SrNiSi₂O₆ (C2/c, No. 15) by rigid-ion Morse (force field) → G_Hill 60.21 GPa, Young's modulus (Voigt–Reuss–Hill average) 153.2 GPa, νH 0.272, longitudinal acoustic velocity (polycrystalline average) 6.750 km s⁻¹, polycrystalline transverse sound velocity 3.777 km s⁻¹, θD from the mean sound velocity 550.7 K
rock-salt CdTe (Fm-3m) by PET-OMAD-S (machine-learned potential) → G_Hill 20.65 GPa, Young's modulus (Voigt–Reuss–Hill average) 54.35 GPa, elastic tensor component C11 103.6 GPa, elastic tensor component C12 22.10 GPa, elastic tensor component C44 12.61 GPa, νH 0.316 [experiment: CdTe (F-43m): shear modulus 14.2 GPa, Young's modulus 37.3 GPa, Poisson's ratio 0.4]
Co₂PtPd (Cmmm, No. 65) by EAM (force field) → G_Hill 66.37 GPa, Young's modulus (Voigt–Reuss–Hill average) 181.2 GPa, νH 0.365, longitudinal acoustic velocity (polycrystalline average) 4.815 km s⁻¹, polycrystalline transverse sound velocity 2.222 km s⁻¹, θD from the mean sound velocity 317.3 K
Ba₂Hf₂P₃F₃ (P6̄m2, No. 187) by PET-MAD-S 1.6 (machine-learned potential) → G_Hill 7.95 GPa, Young's modulus (Voigt–Reuss–Hill average) 20.90 GPa, elastic tensor component C11 18.38 GPa, elastic tensor component C12 14.29 GPa, elastic tensor component C13 4.19 GPa, elastic tensor component C33 120.9 GPa
elemental chromium (Cr) (Im3̄m, No. 229) by MEAM (force field) → G_Hill 124.3 GPa, Young's modulus (Voigt–Reuss–Hill average) 306.6 GPa, elastic tensor component C11 344.1 GPa, elastic tensor component C12 115.1 GPa, elastic tensor component C44 131.3 GPa [experiment: shear modulus 115 GPa (handbook value), Young's modulus 279 GPa (bcc), C11 350 GPa (bcc, single crystal, 298 K), C12 67.8 GPa (single crystal, 293 K), C44 100.8 GPa (single crystal, 300 K)]
MgZr₃ (Pm3̄m, No. 221) by CHGNet 0.3.0 (machine-learned potential) → G_Hill 7.68 GPa, Young's modulus (Voigt–Reuss–Hill average) 22.28 GPa, elastic tensor component C11 77.86 GPa, elastic tensor component C12 75.64 GPa, elastic tensor component C44 20.57 GPa, νH 0.451
AlGaP2 (P3m1) by MACE-MPA-0 (machine-learned potential) → G_Hill 43.67 GPa, Young's modulus (Voigt–Reuss–Hill average) 112.3 GPa, elastic tensor component C11 147.2 GPa, elastic tensor component C12 64.49 GPa, elastic tensor component C13 44.57 GPa, elastic tensor component C33 186.1 GPa
Mo3Ag (P2/m) by EAM (force field) → G_Hill 88.56 GPa, Young's modulus (Voigt–Reuss–Hill average) 229.3 GPa, νH 0.294, longitudinal acoustic velocity (polycrystalline average) 5.508 km s⁻¹, polycrystalline transverse sound velocity 2.974 km s⁻¹, θD from the mean sound velocity 388.9 K
CuPt-ordered InGaAs₂ by DFT-PBEsol → G_Hill 31.85 GPa, Young's modulus (Voigt–Reuss–Hill average) 81.29 GPa, elastic tensor component C11 106.3 GPa, elastic tensor component C12 38.94 GPa, elastic tensor component C13 33.35 GPa, elastic tensor component C33 121.0 GPa
BiNb2SbS4 (P-3m1) by PET-OMAD-S (machine-learned potential) → G_Hill 23.85 GPa, Young's modulus (Voigt–Reuss–Hill average) 65.24 GPa, elastic tensor component C11 139.3 GPa, elastic tensor component C12 61.90 GPa, elastic tensor component C13 34.49 GPa, elastic tensor component C33 200.9 GPa
cubic antiperovskite La₃AlN by PET-MAD-S 1.6 (machine-learned potential) → G_Hill 43.90 GPa, Young's modulus (Voigt–Reuss–Hill average) 107.5 GPa, elastic tensor component C11 126.4 GPa, elastic tensor component C12 34.21 GPa, elastic tensor component C44 42.49 GPa, νH 0.224
Al₃As₂Sb (P3m1, No. 156), cell parameters taken from Ga₃As₂Sb by MACE-MPA-0 (machine-learned potential) → G_Hill 28.45 GPa, Young's modulus (Voigt–Reuss–Hill average) 73.62 GPa, elastic tensor component C11 101.8 GPa, elastic tensor component C12 38.20 GPa, elastic tensor component C13 35.25 GPa, elastic tensor component C33 114.7 GPa